LaNbO4 in P-4m2 by PBEsol → calculated smallest direct gap 2.036 eV; vs measured: LaNbO4 (C2/c): optical gap = 4.35 eV (from a fit that allows for excitons, at an unstated temperature, by diffuse reflectance, on a powder)
ordered W0.25Mo0.75Se0.75Te1.25 in Pm by PBE+D3(BJ) → energy of formation -0.3 eV/atom
Co5Ag6Ir in P3m1 by PET-OMat-S (machine-learned potential) → shear modulus (Hill average) 43.68 GPa, Young's modulus (Hill average) 118.1 GPa, elastic constant C11 222.9 GPa, elastic constant C12 119.0 GPa, elastic constant C13 81.09 GPa, elastic constant C33 198.8 GPa
Cu3In in P-3m1, at 4 GPa by LDA → volume 13 Å³/atom